DFT results

[optB88-vdW] NiAs-type PtSn, -3% uniaxial strain along [11-20], other dimensions held: density of states within about 0.2 eV of the Fermi level = 0.397 states/eV per atom, mean Fermi velocity = 9.095 10⁵ m/s, energy relative to the unstrained cell = 9.865 meV/atom, uniaxial stress, positive in tension = -4.981 GPa
[r²SCAN] RuNiCuAl3 (space group Cmcm): volume = 13 Å³/atom
[GGA-PBE] Au3Sn2Cu2Al2 (space group P3m1): density of states within about 0.2 eV of the Fermi level = 0.318 states/eV per atom
[GGA-PBE] HfNiSi2 (space group Pmma): density of states within about 0.2 eV of the Fermi level = 0.434 states/eV per atom
[GGA-PBE] WGeO4 (space group Pnna), -1% biaxial strain in the (010) plane: volume = 13 Å³/atom
[PBE+D3(BJ)] chloromagnesite (magnesium dichloride), +1% biaxial strain in the (0001) plane: lowest optical phonon at the zone centre (negative if imaginary) = 155.6 cm⁻¹, mean electronic relative permittivity = 2.857
[optB86b-vdW] CoZn (space group P-6m2): density of states within about 0.2 eV of the Fermi level = 1.166 states/eV per atom, mean Fermi velocity = 2.517 10⁵ m/s, spin polarisation near the Fermi level = -62.21 %, largest spin moment on one atom = 1.308 μB
[GGA-PBE] orthorhombic nickel monogermanide, -2.25% uniaxial strain along [100]: volume = 14 Å³/atom; vs lab value: unstrained NiGe (Pnma): volume 13.40 Å³/atom (diffraction)
[GGA-PBEsol] In3Al2N4Sb (space group Cm): mean distance from the N site to its 4 nearest neighbours = 2.111 Å
[GGA-PBEsol] Zr3NbC4 (space group R-3m), +2% biaxial strain in the (0001) plane: density of states within about 0.2 eV of the Fermi level = 0.277 states/eV per atom, energy relative to the unstrained cell = 15.47 meV/atom, mean in-plane stress, positive in tension = 9.976 GPa
[PET-OMat-S (machine-learned potential)] LaRh2InBi (space group I4mm): bulk modulus = 79 GPa
[optB88-vdW] Ta2VTiSi4 (space group Pmm2): density of states within about 0.2 eV of the Fermi level = 0.450 states/eV per atom
[GGA-PBEsol] NiPtCd2Al8 (space group P2/m), +1.5% biaxial strain in the (001) plane: calculated band gap = 0.0 eV
[revPBE+D3(BJ)] ordered ZnSn0.5Ge0.5O3 (space group R3) (remark: doubtful): hole mass (harmonic mean over directions) = 2.667 m_e
[AM05] B20 cobalt monosilicide (space group P2_13), +1% biaxial strain in the (001) plane: lowest optical phonon at the zone centre (negative if imaginary) = 205.9 cm⁻¹
[PBE+D3(BJ)] cuprous iodide (CuI) (space group P3m1), +2% biaxial strain in the (0001) plane: calculated smallest direct gap = 1.612 eV; vs lab value: unstrained CuI (zincblende, F-43m): band gap 3.1 eV
[MACE-MPA-0 (machine-learned potential)] InGaAlN3 (space group Imm2): energy of formation = -0.6 eV/atom
[r²SCAN] Ti3PtSi4 (space group Pm), +3% biaxial strain in the (001) plane: density of states within about 0.2 eV of the Fermi level = 0.639 states/eV per atom
[GFN1-xTB (tight binding)] Ge8SiC (space group Imm2): volume = 22 Å³/atom
[revTPSS] BiVN2F2 (space group Cmmm), +6.75% shear strain between [001] and [100]: net moment = 0.2 μB/atom
[GGA-PBEsol] ordered CdS0.25Se0.75 (space group Pmmm) (remark: doubtful): density of states within about 0.2 eV of the Fermi level = 0.159 states/eV per atom
[PBE+D3(BJ)-ATM] MgZnAsF (space group P3m1), at 4 GPa: calculated band gap = 0.4 eV
[WC] YAu2 (space group P6/mmm), at 3 GPa (remark: doubtful): mean Fermi velocity = 5.275 10⁵ m/s
[MACE-MPA-0 (machine-learned potential)] SnHfSi2O8 (space group Cmmm), on the lattice of SnGeSi2O8 (remark: without LO-TO splitting): top optical phonon = 926 cm-1
[PET-OMat-S+D3(BJ) (machine-learned potential)] CdCl2 (space group R-3m), +0.75% biaxial strain in the (0001) plane: volume = 25 Å³/atom; vs lab value: unstrained CdCl2 (R-3m): volume 24.94 Å³/atom (diffraction)
[HSE06+D3(BJ)-ATM] ordered Hf0.5Zr0.5O2 (space group I-4m2), +3% shear strain between [110] and [001]: calculated band gap = 5.7 eV
[GGA-PBE] ordered Zr0.5Ti0.5O2 (space group Cmmm), -1.6% biaxial strain in the (100) plane (remark: without LO-TO splitting): top optical phonon = 791 cm-1; vs lab value: unstrained Zr0.5Ti0.5O2 (zirconium titanate, Zr/Ti disordered, Pbcn): highest zone-centre phonon 790 cm⁻¹ (powder, Raman spectroscopy)
[GGA-PBE] ordered AlP0.5Sb0.5 (space group R3m), on the lattice of Al2AsSb: mean distance to the nearest neighbour = 2.513 Å, mean distance from the P site to its 4 nearest neighbours = 2.515 Å
[GGA-PBEsol] Ti2AlN (space group P6_3/mmc), +1% biaxial strain in the (10-10) plane, other dimensions held: mean distance to the nearest neighbour = 2.259 Å, shortest distance from N to its first shell of neighbours = 2.065 Å, longest distance from N to its first shell of neighbours = 2.074 Å
[GGA-PBE] Sr2MgReO6 (space group Fm-3m): density of states within about 0.2 eV of the Fermi level = 0.368 states/eV per atom, spin polarisation near the Fermi level = 75.78 %, largest spin moment on one atom = 0.734 μB
[PET-OMat-S (machine-learned potential)] FeMn2CSi (space group P4/mmm): energy of formation = -0.1 eV/atom
[GGA-PBE] DyNi9P2 (space group I4_1/amd) (remark: 4f levels left out): calculated gap between filled and empty bands at the mesh's k-points, which can be wider than the band gap (0 if under 0.1 eV) = 0.00 eV